DFT (PBEsol) predicts that Ta3NbC4 (space group I4/mmm) has a mean density of states in a window of roughly ±0.4 eV centred on EF of 0.321 states/eV per atom. rVV10 gives a Sb atom occupying a Se lattice site in PdSe2 (space group Pa-3) (1/16 substitution) a mean density of states in a window of roughly ±0.4 eV centred on EF of 0.550 states/eV per atom. PBE0 gives Pb substituting for In in InGaSe2 (space group P-3m1) (under -1.2% of biaxial strain in the (0001) plane, 12.5% Pb) (remark: doubtful) a total magnetic moment per cell of 0.001 μ_B and a largest on-site spin moment of 0.000 μ_B. DFT (PBEsol) predicts that the (110) surface of 3C-SiC (space group F-43m) (6.2 Å film, hydrogen-capped) has an ionization energy of 5.07 eV. MACE-MPA-0 (machine-learned potential) gives In2GaAl2As5 (space group R3m) an E_form of -0.33 eV/atom. PET-OMat-S (machine-learned potential) predicts that the Sr3CrN3 (0001) surface (space group P63/m) (t_film = 10.4 Å) has a surface formation energy of 0.46 J/m^2. PET-OMat-S (machine-learned potential) gives the rock-salt PbSe (001) surface (space group Fm-3m) (t_film = 6.1 Å) a surface formation energy of 0.10 J/m^2. WC gives the AlB2 (10-11) surface (space group P6/mmm) (t_film = 12.2 Å) (remark: doubtful: it includes the strain energy of another functional's geometry) a surface formation energy of 1.67 J/m^2. DFT (PBEsol) gives rock-salt BaTe (space group Fm-3m) a mean atomic volume of 41.8 Å³/atom. In experiments on it, the volume is 42.62 Å³/atom (diffraction). DFT (PBE) gives a neutral W-site vacancy in WMoP2Cl2 (space group P3m1) (supercell size: 24 atoms, reference: pure elements) (remark: doubtful: it includes the strain energy of another functional's geometry) an E_f of 1.83 eV. DFT (PBE) gives the MoAg (010) surface (space group P21/m) (t_film = 6.1 Å) a mean density of states in a window of roughly ±0.2 eV centred on EF of 0.840 states/eV per atom. HSE06 hybrid DFT predicts that an isolated sheet of SnPb3O4 (remark: doubtful) has an ionization energy of 5.55 eV. DFT (PBE) gives an isolated sheet of ZrSnS2TeSe (remark: doubtful: it includes the strain energy of another functional's geometry) a ΔE_mix vs. isostructural 2D ZrSnS2Se2 and 2D ZrSnS2Te2 of -0.354 meV per atom. DFT (PBE) predicts that a (001) slab of NiSi (~11 Å thick, outermost Ni replaced by Co) has a work function Φ of 4.71 eV. PET-OMAD-S (machine-learned potential) predicts that the Ga2Se3 (10-11) surface (space group R-3c) (t_film = 8.0 Å) has a surface formation energy of -0.07 J/m^2. DFT (PBEsol) predicts that Na2TaNbO6 (space group P4/mmm) (remark: doubtful) has an orientationally averaged effective hole mass (harmonic average) of 1.803 m0. r2SCAN meta-GGA gives Hf2TaNbWC5 (space group Cm) a mean density of states in a window of roughly ±0.4 eV centred on EF of 0.295 states/eV per atom and an alloy formation enthalpy from the C2/m parent compounds Hf2TaNb2C5 and Hf2TaW2C5 of -1.835 meV per atom. DFT (PBEsol) predicts that ScN (space group I4/mmm) (under -1% of biaxial strain in the (001) plane) has a mean density of states in a window of roughly ±0.4 eV centred on EF of 0.040 states/eV per atom. DFT (PBE) gives the (010) surface of orthorhombic ZnSb (space group Pbca) (3.8 Å film) an ionization energy of 4.59 eV. DFT (PBE) predicts that the rutile WO2 (001) surface (t_film = 6.8 Å) has a surface formation energy of 1.56 J/m^2. WC predicts that a (10-10) slab of Sc2Pb (thickness ≈ 9 Å) has a work function Φ of 3.63 eV. r2SCAN+rVV10 predicts that a neutral H interstitial in tetragonal WO3 (space group P4/ncc) (32-atom cell, W-rich) has an E_f of -0.29 eV. DFT (PBE) gives an isolated sheet of CdMnBr3Cl a largest on-site spin moment of 4.318 μ_B. MACE-MPA-0 (machine-learned potential) predicts that the (110) surface of CoAg2Cu (space group P4mm) (3.8 Å film) has a surface formation energy of 1.05 J/m^2. DFT (PBEsol) predicts that the MnGaGe (100) surface (space group P4/nmm) (t_film = 9.9 Å) has a mean density of states in a window of roughly ±0.2 eV centred on EF of 0.486 states/eV per atom, a spin polarization near EF of -16.05 % and a largest on-site spin moment of 2.808 μ_B. DFT (PBEsol) predicts that HfTa2Nb2C5 (space group Imm2) (remark: doubtful: it includes the strain energy of another functional's geometry) has an E_form of -0.74 eV/atom. PBE+D3(BJ) predicts that In4AsP3 (space group P-43m) has a mean atomic volume of 26.5 Å³/atom. AM05 predicts that a Cl atom occupying a C lattice site (site 1 of 2) in ε-Fe2N-type W2C (1/9 substitution) has a mean density of states in a window of roughly ±0.4 eV centred on EF of 0.557 states/eV per atom. DFT-LDA predicts that the SiO2 (010) surface (space group Pna21) (t_film = 7.1 Å) has a calculated energy band gap of 4.15 eV. Measurements on bulk SiO2 (quartz, P3121) find a band gap of 9.0 eV (approximate). DFT (PBE) predicts that a Si atom occupying an Al lattice site (site 1 of 3) in InAl3O6 (space group R3) (1/12 substitution) has a lattice parameter a of 5.013 angstrom, a lattice parameter c of 13.49 angstrom, an avg. dopant–NN distance (6 neighbors) of 1.845 angstrom and a per-atom volume change ΔV/V0 of 0.508 %. DFT (PBEsol) gives the TiMoC (11-20) surface (space group P3m1) (t_film = 6.0 Å) a mean density of states in a window of roughly ±0.2 eV centred on EF of 0.885 states/eV per atom. DFT (PBE) predicts that CdMgHg2STe3 (space group Pm) has a VRH shear modulus G of 13.10 GPa, an isotropic Young's modulus in the Voigt–Reuss–Hill (VRH) scheme of 35.13 GPa, a maximum zone-centre phonon frequency ω_max of the modelled cell of 316.3 cm⁻¹, an alloy formation enthalpy from the Pmm2 parent compounds CdHg3STe3 and CdMg3STe3 of 13.54 meV per atom, a Poisson's ratio from the Hill-averaged bulk and shear moduli of 0.340 and a longitudinal wave velocity of the polycrystalline aggregate of 3.019 km/s.